CaS2Sn (space group P4/nmm, No. 129) (initially P21/m) was studied in DFT (r2SCAN), where its average volume per atom equals 24.1 Å³ per atom.

Ti6InBi (space group P-6m2) was studied in PET-MAD-S 1.6 (machine-learned potential), where its formation energy from the elements equals -0.19 eV/atom.

Within DFT (LDA), As2BiCd2SbSn2 (space group C2, No. 5) (+2.4% [100] uniaxial strain) is found to have a lowest optical phonon frequency at Γ (imaginary shown as negative) of 34.56 cm⁻¹.

AgBaCu (space group P-6m2, No. 187) was studied in DFT (r2SCAN), where its formation energy from the elements equals -0.12 eV/atom.

AcAgOS (space group P4/nmm) was studied in DFT-PBEsol, where its formation energy from the elements equals -2.04 eV/atom.

CN3Nb2Ti2 (space group Amm2, No. 38) was studied in HISS, where its computed E_gap equals 0.00 eV.

Within WC, SZr2 (space group P63/mmc, No. 194) is found to have a computed E_gap of 0.00 eV.

Br2Cl2KRbTl2 (space group P2/m, No. 10) was studied in DFT (LDA) (remark: doubtful), where its directional harmonic mean hole mass ⟨1/mh*⟩⁻¹ equals 0.909 m0.

When SiO2 (P3221) is measured, the volume is 12.56 Å³/atom (diffraction). Within hybrid DFT (HSE06), β-cristobalite silicon(IV) oxide (space group I-42d, No. 122) is found to have an average volume per atom of 15.4 Å³ per atom.

Within r2SCAN+rVV10, PtPdCo3Ni (space group R3m) is found to have a net spin moment of 1.19 Bohr magnetons per atom.

Within HISS, OPdTi2Zr (space group I4/mcm, No. 140) is found to have a computed E_gap of 0.00 eV.

Within HSE03, Rh9Ta2Zr (space group P-3m1, No. 164) (+2% strain along [11-20], no Poisson relaxation) is found to have an average DOS within approximately ±0.4 eV of the Fermi level of 0.471 states/eV per atom, an E_strained − E_unstrained of 8.551 meV atom⁻¹ and a uniaxial stress σ (positive in tension) of 9.199 GPa.